DFT results

- C4H9NO3 [P212121, orthorhombic]: r2SCAN+rVV10 energy of formation -0.54 eV/atom; vs measured: formation enthalpy = -776.3 kJ/mol
- MgHfCoIr [F-43m]: DFT (r2SCAN) energy of formation -0.55 eV/atom